Calculated properties

Sc2Au (I4/mmm)
functional: r2SCAN
volume: 21.7 Å³ per atom

CaBeNH (P3m1)
functional: PBEsol
hole mass (harmonic mean over directions): 0.419 m_e
shear modulus (Hill average): 55.91 GPa
Young's modulus (Hill average): 138.2 GPa
elastic constant C11: 191.8 GPa
elastic constant C12: 89.56 GPa

NbSnSe4, freestanding sheet, +1% biaxial strain in its plane
functional: WC
density of states within about 0.2 eV of the Fermi level: 0.505 states/eV per atom

Ti3Pt2Ni (P21/m, no. 11)
functional: r2SCAN
remark: doubtful: it relaxed to a cell whose proportions differ from the given one's by over 8%
volume: 15.2 Å³ per atom

V2WSiGe5 (P1, no. 1), -2.4% uniaxial strain along [010]
functional: r2SCAN
volume: 14.1 Å³ per atom

Ti6O (P-31c)
functional: PBEsol+DMFT
largest lasting moment of a d shell in the paramagnet: 0.097 μB
largest instantaneous moment of a d shell: 1.651 μB
mass enhancement of the quasiparticles: 1.240

Y2FeC (Immm), spins alternating (110) planes
functional: LDA
density of states within about 0.4 eV of the Fermi level: 0.961 states/eV per atom
largest spin moment on one atom: 0.001 μB

Sb2Se2Te (R3m, no. 160), +2.25% shear strain between [11-20] and [1-100]
functional: PET-OMat-S+D3(BJ) (machine-learned potential)
energy relative to the unstrained cell: 1.124 meV/atom
shear stress: 0.559 GPa

Cd4SSe2Te (Pmm2), at 2 GPa
functional: rSCAN
calculated smallest direct gap: 0.913 eV

TaPt7 (I4/mmm, no. 139)
functional: GFN1-xTB (tight binding)
lowest optical phonon at the zone centre (negative if imaginary): 50.43 cm⁻¹

Ce2GeCl2 (P-3m1, no. 164)
functional: HSE06+D3(BJ)
magnetic moment: 0.40 μB per atom

CrRuIr2 (P4/mmm, no. 123), on the lattice of NbRuIr2
functional: LDA
magnetic moment: 0.21 μB per atom

BiF3 (bismuth trifluoride) (Cmcm, no. 63)
functional: TASK
onset of strong absorption (10 per μm): 7.160 eV
reflectance at 589 nm: 6.938 %
refractive index at 589 nm: 1.715
extinction coefficient at 589 nm: 0.000
refractive index at 193 nm: 2.127
extinction coefficient at 193 nm: 0.000
measured: BiF3 (phase not stated): refractive index = 1.74 (at 589 nm)

Zr2IClBr4 (Cm), Cm order with 67% unlike pairs
functional: r2SCAN+D3(BJ)
energy relative to the Amm2 order: 1.317 meV/atom

HfIr5Cd4 (P4/mmm, no. 123)
functional: PET-OMat-S (machine-learned potential)
formation energy: -0.01 eV per atom

W4ReMo3Sn4 (Amm2, no. 38)
functional: r2SCAN+rVV10
formation energy: 0.04 eV per atom

SrGeH6 (Fm-3m, no. 225)
functional: r2SCAN
electron effective mass: 0.38 electron masses

SiCl3At (Pmn21, no. 31)
functional: HSE06+BSE
binding energy of the lowest direct exciton: 2.430 eV

Li2HgBr4 (Ama2, no. 40)
functional: PBEsol
formation energy: -1.18 eV per atom

CO2 (carbon dioxide) (P6322, no. 182)
functional: WC
volume: 8.8 Å³ per atom
measured: CO2 (Pa-3): volume = 14.82 Å³/atom (150 K, diffraction)

Ni3Cu7 (C2/m)
functional: r2SCAN
lattice constant a: 12.75 Å
lattice constant b: 3.556 Å
lattice constant c: 5.008 Å
density: 9.281 g/cm³
mean distance to the nearest neighbour: 2.487 Å
β of the conventional cell: 101.9 °

Zr5Au4Co (P4/mmm, no. 123)
functional: r2SCAN
calculated band gap: 0.00 eV

C5FeO5 (C2/c, no. 15), at 1.5 GPa
functional: rVV10
volume: 13.8 Å³ per atom
measured: C5FeO5 (C2/c) at ambient pressure: volume = 16.01 Å³/atom (diffraction)

TaIrCuIn (F-43m, no. 216)
functional: PBEsol
remark: doubtful: the gap is so narrow that the bands may be inverted
electron effective mass: 1.19 electron masses

MgLuCu2 (Amm2)
functional: MACE-MPA-0 (machine-learned potential)
formation energy: -0.19 eV per atom

Ru4Co2PtNi (Amm2)
functional: AM05
remark: doubtful: it includes the strain energy of another functional's geometry
formation energy: 0.13 eV per atom

NbSi3C2Ge2 (P-4m2, no. 115)
functional: SevenNet-l3i5 (machine-learned potential)
formation energy: 0.13 eV per atom

Ta8Pt (I4/mmm, no. 139)
functional: EAM (force field)
lowest optical phonon at the zone centre (negative if imaginary): 60.54 cm⁻¹

LiAgCrO4 (I-4)
functional: HSE06
calculated band gap: 3.21 eV

Cu2Ag7 (P-31m, no. 162), at 3 GPa
functional: AM05
density of states within about 0.2 eV of the Fermi level: 0.234 states/eV per atom

AcOH (R-3m, no. 166)
functional: r2SCAN
volume: 17.7 Å³ per atom

HfPt2SSe5 (Cm, no. 8)
functional: PET-OMAD-S+D3(BJ) (machine-learned potential)
remark: doubtful: it relaxed to a cell whose proportions differ from the given one's by over 8%
shear modulus (Hill average): 27.62 GPa
Young's modulus (Hill average): 71.06 GPa
Poisson's ratio (Hill average): 0.286